PBEsol run on CrB-type NbB finished: computed band-gap energy = 0.00 eV [measured: band gap 0 eV (a metal, no gap)]
HSE06 run on monoclinic PNO [Cc, no. 9], under biaxial strain of +1.5% in the (001) plane finished: computed band-gap energy = 6.68 eV
rev-vdW-DF2 run on orthorhombic IrAl5 [Pmmm, no. 47], under biaxial strain of +0.8% in the (010) plane finished: computed band-gap energy = 0.00 eV
SCAN0 run on orthorhombic Tl3VSe2S2 [Fmm2, no. 42] finished: computed band-gap energy = 3.20 eV
PBEsol+DMFT run on VMnSi2 [F-43m] finished: computed band-gap energy = 0.00 eV
HISS run on cubic La3AlO [Pm-3m, no. 221], constrained to the La3SnO lattice finished: computed band-gap energy = 0.00 eV
r²SCAN+D3(BJ)-ATM+SOC run on orthorhombic Fr2S3 [Cmc21, no. 36] finished: computed band-gap energy = 1.61 eV
WC run on PdAuIn4 [P4/mmm] finished: computed band-gap energy = 0.00 eV
DSH run on orthorhombic GeS2 [Pna21, no. 33], constrained to the SiS2 lattice finished: computed band-gap energy = 3.91 eV [measured: unstrained GeS2 (phase not stated): band gap 3.4 eV]
r²SCAN+D3(BJ) run on hexagonal MgCu5 [P-62m, no. 189] finished: computed band-gap energy = 0.00 eV
PBEsol run on orthorhombic RhInSn [Ima2, no. 46] finished: computed band-gap energy = 0.00 eV
HSE06 run on orthorhombic KAl2F7 [Cmmm, no. 65] finished: computed band-gap energy = 8.84 eV
HSE06 run on monoclinic Na2YBiTe4 [P2/m, no. 10] finished: computed band-gap energy = 1.91 eV
HSE06+D3 run on hexagonal Ga2TeSe [P-6m2, no. 187], uniaxial [11-20] strain of +1.2% finished: computed band-gap energy = 0.89 eV [measured: GaTe0.5Se0.5 (alloy, monoclinic, C2/m): band gap 1.8 eV (nanostructure, photoluminescence)]
HSE06 run on tetragonal InPO4 [I41/amd, no. 141] finished: computed band-gap energy = 5.14 eV [measured: InPO4 (Cmcm): band gap 3.8 eV]
HSEsol run on Li3VS3Se [R3m] finished: computed band-gap energy = 2.86 eV
vdW-DF2 run on monoclinic TaAg [C2/m, no. 12] finished: computed band-gap energy = 0.00 eV
r²SCAN+SOC run on VO2F [Imma], on the lattice of TaO2F finished: computed band-gap energy = 0.39 eV
SCAN run on monoclinic SnO2 [Cc, no. 9] finished: computed band-gap energy = 2.72 eV [measured: SnO2 (rutile, P42/mnm): band gap 3.8 eV (powder, UV-vis-NIR diffuse reflectance)]
HISS+SOC run on orthorhombic ZnCd3S2Te2 [Fmm2, no. 42] finished: computed band-gap energy = 1.54 eV
r²SCAN+D3(BJ)-ATM run on tetragonal Zn2SnTe4 [P-42m, no. 111] (remark: doubtful: the gap is so narrow that the bands may be crossed or inverted) finished: computed band-gap energy = 0.07 eV
PBEsol+D3(BJ) run on tetragonal SrBe2PAs [I4mm, no. 107] finished: computed band-gap energy = 0.44 eV
r2SCAN run on cubic MnSn [P213, no. 198] finished: computed band-gap energy = 0.00 eV
r2SCAN run on rhombohedral CsLi2P [R-3m, no. 166], constrained to the CsLi2As lattice finished: computed band-gap energy = 0.97 eV